DFT results

In experiments on B2 C2 Ce1 (P4/mbm), the ordered moment is 1.5 μB (for Ce, 4.7 K, neutron powder diffraction). We ran r2SCAN+rVV10 on B2 C2 Ce1 (P4/mbm, tetragonal) and found that its largest atomic moment is 0.79 μB, its magnetisation is 0.20 T, its size of the spin polarisation at Fermi level is 60 % and its lead of parallel spins over the best other order is -7 meV per magnetic atom.

We ran r2SCAN on Ce1 Ir2 Zn2 (I4/mmm, tetragonal) (remark: the magnetic order is undecided) and found that its largest atomic moment is 0.89 μB, its magnetisation is 0.12 T, its size of the spin polarisation at Fermi level is 28 % and its lead of parallel spins over the best other order is 2 meV per magnetic atom.

We ran r2SCAN+rVV10 on H1 Sn1 Ti3 (Pm-3m, cubic) (remark: the magnetic order is undecided) and found that its largest atomic moment is 0.24 μB, its magnetisation is 0.00 T, its size of the spin polarisation at Fermi level is 0.0 % and its lead of parallel spins over the best other order is -2 meV per magnetic atom.

We ran PBE on Li1 O1 (Fm-3m, cubic) and found that its largest atomic moment is 0.91 μB, its magnetisation is 0.67 T, its size of the spin polarisation at Fermi level is 100 % and its lead of parallel spins over the best other order is 102 meV per magnetic atom.